DFT results

NbSbO4 [Pna21]
functional: r2SCAN+D4
average volume per atom: 13.4 Å3/atom
measured: volume = 13.47 Å³/atom (diffraction)

orthorhombic HgCdSBr [No. 65]
functional: HSE06
average volume per atom: 29.0 Å3/atom

V5Ge3 [I4/mcm]
functional: LDA
average volume per atom: 13.0 Å3/atom
measured: V5Ge3 (P63/mcm): volume = 14.23 Å³/atom (diffraction)

alpha-K₂Hg₃Sn₂S₈
functional: r2SCAN
average volume per atom: 28.3 Å3/atom
measured: volume = 27.20 Å³/atom (293 K, diffraction)

CsCl-type TmAu
functional: RPBE
average volume per atom: 23.1 Å3/atom
measured: volume = 21.80 Å³/atom (diffraction)

rhombohedral RbBO₂ [No. 167]
functional: HSE06+D3
average volume per atom: 15.6 Å3/atom
measured: volume = 16.12 Å³/atom (293 K, diffraction)

Heusler Ni₂VGa
functional: rev-vdW-DF2
average volume per atom: 12.0 Å3/atom
measured: volume = 12.23 Å³/atom (diffraction)

antifluorite Li₂S [No. 225]
functional: HSE06
average volume per atom: 15.3 Å3/atom
measured: volume = 15.62 Å³/atom (diffraction)

B2 ZrCo
functional: revPBE
average volume per atom: 16.6 Å3/atom
measured: volume = 16.09 Å³/atom (diffraction)

pyrite-type MnS₂
functional: PBE
average volume per atom: 18.0 Å3/atom
measured: volume = 18.76 Å³/atom (diffraction)

cubic perovskite TlMnCl3 [Pm-3m]
functional: LAK
average volume per atom: 25.9 Å3/atom

hexagonal Hg₃AsS₄Cl [No. 186]
functional: HSEsol
average volume per atom: 24.1 Å3/atom

vacancy-ordered double perovskite Rb₂SnBr₆
functional: revPBE
average volume per atom: 41.9 Å3/atom

FeSi2 [Cmce]
functional: r2SCAN+D4
average volume per atom: 12.1 Å3/atom
measured: volume = 12.54 Å³/atom (diffraction)

double perovskite Cs2NaFeCl6 [Fm-3m]
functional: HSEsol
average volume per atom: 26.9 Å3/atom
measured: volume = 27.64 Å³/atom (300 K, diffraction)

crednerite CuMnO₂
functional: r2SCAN
average volume per atom: 11.5 Å3/atom
measured: volume = 11.38 Å³/atom (diffraction)

orthorhombic SbF₃ [No. 40]
functional: PBEsol
average volume per atom: 16.3 Å3/atom
measured: volume = 16.76 Å³/atom (diffraction)

tetragonal Hf₂Au [No. 139]
functional: optB86b-vdW
average volume per atom: 20.1 Å3/atom
measured: volume = 20.19 Å³/atom (diffraction)

monoclinic Cs₂Hg₃I₈ [No. 8]
functional: revTPSS
remark: it relaxed far from the starting structure
average volume per atom: 51.6 Å3/atom
measured: volume = 45.23 Å³/atom (294 K, diffraction)

rock-salt ThN [No. 225]
functional: AM05
average volume per atom: 16.8 Å3/atom
measured: volume = 17.07 Å³/atom (diffraction)

Ru2MnGe [Fm-3m]
functional: MACE-MPA-0 (a learned potential that was trained on PBE), at its own relaxed structure and not DFT's
average volume per atom: 13.7 Å3/atom

KEuPSe4 [P21/m]
functional: vdW-DF3-opt2
average volume per atom: 28.1 Å3/atom
measured: volume = 29.30 Å³/atom (173 K, diffraction)

hexagonal Cs₂W₃O₉(TeO₃) [No. 173]
functional: optB86b-vdW
average volume per atom: 16.1 Å3/atom
measured: volume = 16.03 Å³/atom (296 K, diffraction)

skutterudite PrRu₄P₁₂
functional: RPBE
average volume per atom: 15.9 Å3/atom